According to isotropic Eliashberg theory in r²SCAN, Sc4O3N in Pm-3m (spin-orbit: if heavy) has a superconducting temperature by isotropic Eliashberg theory in r2SCAN, with any correction for spin-orbit coupling of 4.6 K.
According to r2SCAN, AlLaN2 in P3121 has a volume of 14.6 Å³ per atom.
According to HSE06, Be5CdSe6 in P21 has a net moment of 0.00 μB per atom.
At the r²SCAN+rVV10 level, GeP2Pd2Se in P-1 shows a bulk modulus of 96 GPa.
At the r2SCAN level, the GaGeN4P (21-31) surface in R3 (remark: may be polar) shows a surface energy of 2.29 J/m².
At the HSE06 level, BiCa8Li2Na2O4Sb3 in Pmmm (carriers: both) shows a least vertical distance from the holes' band to the next, near its edge, in HSE06 of 0.24 eV and a mean mass of the heavier carrier in HSE06 of 0.20 mₑ.
At the r2SCAN level, K4Cd4W3MoTe8Cl12 in R3 shows a volume of 28.6 Å³ per atom.
At the r2SCAN level, Ba2InS6Ta in P21/c shows an electronic permittivity of 8.86, a lowest optical vibration of 24 cm⁻¹, a highest vibration at Γ, with the longitudinal shift of 407 cm⁻¹, a largest principal refractive index of 2.99 and a mean Born charge of In of 5.35 e.
According to r²SCAN+rVV10, the AsBeGaTe (11-20) surface in P3m1 has a surface energy of 0.67 J/m².
At the Meep, on r²SCAN with the gap of HSE06 level, Ag7Br7Cl2O2Y2 in I4/mmm shows a wire-grid extinction ratio at 193 nm of 58.7 dB and a wire-grid transmittance at 193 nm of 28 %.
According to r²SCANh, F8Li2OSTa2 in P4/n has an energy of formation of -3.17 eV per atom.
At the r²SCAN+U level, CrSbSiO6 in P-31c shows a volume of 9.5 Å³ per atom.
At the Boltzmann equation in PET-MAD, on a structure that the potential relaxed and DFT didn't level, BaLa2ThB4O12 in P-1 (temperature: 300) shows a share of the lattice thermal conductivity that is tunnelling between modes at 300 K by the Boltzmann equation in a learned potential of 40.55 %, a share of the heat-carrying phonons' scattering that is by four-phonon collisions at 300 K by the Boltzmann equation in a learned potential of 17.5 %, a free path beyond which half of the heat is carried at 300 K by the Boltzmann equation in a learned potential of 5.7 nm, a lattice thermal conductivity along a at 300 K by the Boltzmann equation in a learned potential of 1.31 W/(m K), a lattice thermal conductivity along b at 300 K by the Boltzmann equation in a learned potential of 1.10 W/(m K) and a lattice thermal conductivity along c at 300 K by the Boltzmann equation in a learned potential of 1.10 W/(m K).
At the r²SCAN+rVV10 level, As2Rb2Zr in P42/mcm shows a net moment of 0.00 μB per atom.
According to r2SCAN, Al2CN in Pmc21 (no spin) has a volume of 11.3 Å³ per atom.
As measured, AlSiY (Cmcm) has a volume of 19.57 Å³/atom (diffraction). At the r2SCAN level, AlSiY in P63/mmc shows a volume of 20.1 Å³ per atom.